First-principles data

r2SCAN run on nordenskiöldine (CaSn(BO3)2) finished: ρ = 4.17 g/cm^3, E_hull (compound itself excluded from the hull) = -16 meV/atom, E_coh = 6.11 eV/atom; vs observed: density 4.2 g/cm³ (nordenskiöldine)
r2SCAN run on SrBiO3 (space group P42/n) finished: average volume per atom = 15.6 Å³/atom; vs observed: SrBiO3 (P21/c): volume 15.38 Å³/atom (diffraction)
r2SCAN+rVV10 run on Pt2MoP7F24 (space group R3m) finished: ρ = 3.74 g/cm^3, E_hull (compound itself excluded from the hull) = 97 meV/atom, E_coh = 4.27 eV/atom
r2SCAN run on NiNbO4 (space group P-1) finished: B_0 = 179 GPa
r2SCAN run on Hf8N (space group P-3m1) finished: calculated band gap = 0.00 eV
r2SCAN run on Lu5Sc2NbSn16 (space group P-1) finished: G = 41 GPa, elastic modulus = 104 GPa
r2SCAN+rVV10 run on MgCdZn3Se5 (space group R3m) finished: average volume per atom = 24.3 Å³/atom
r2SCAN+U run on γ-Cu2V2O7(010) surface finished: surface energy per unit area = 0.56 J m⁻²